{"formula": "TaNb3P2N2", "sg": "Cm", "xc": "PBEsol", "cell volume per atom [Å³/atom]": 13}
{"formula": "rock-salt NbC", "case": "under uniaxial strain of +2.25% in the [111] direction", "xc": "PET-MAD-S 1.6 (machine-learned potential)", "cell volume per atom [Å³/atom]": 11, "experiment": "unstrained NbC (Fm-3m): volume = 11.16 Å³/atom (diffraction)"}
{"formula": "TiHfSSe3", "sg": "P3m1", "case": "1.5 GPa", "xc": "r2SCAN+rVV10", "cell volume per atom [Å³/atom]": 22}
{"formula": "CuNO3", "sg": "R-3c", "xc": "r²SCAN", "cell volume per atom [Å³/atom]": 10}
{"formula": "hexagonal NbB2", "xc": "SCAN", "cell volume per atom [Å³/atom]": 9}
{"formula": "Zn3SiGe2P6", "sg": "C2", "xc": "r²SCAN", "cell volume per atom [Å³/atom]": 20}
{"formula": "CaCdF4", "sg": "P4/mmm", "xc": "r²SCAN", "cell volume per atom [Å³/atom]": 13}
{"formula": "PbZn4S4Te", "sg": "R3m", "xc": "PBEsol", "cell volume per atom [Å³/atom]": 23}
{"formula": "InBiO4", "sg": "C2/c", "xc": "HSE06", "cell volume per atom [Å³/atom]": 13}
{"formula": "MgPb3S4", "sg": "P3m1", "xc": "r²SCAN", "cell volume per atom [Å³/atom]": 31}
{"formula": "PbGaAlSe4", "sg": "P4/nbm", "xc": "PET-MAD-S 1.6 (machine-learned potential)", "cell volume per atom [Å³/atom]": 27}
{"formula": "InAl4As4Sb", "sg": "Imm2", "xc": "r²SCAN", "cell volume per atom [Å³/atom]": 25}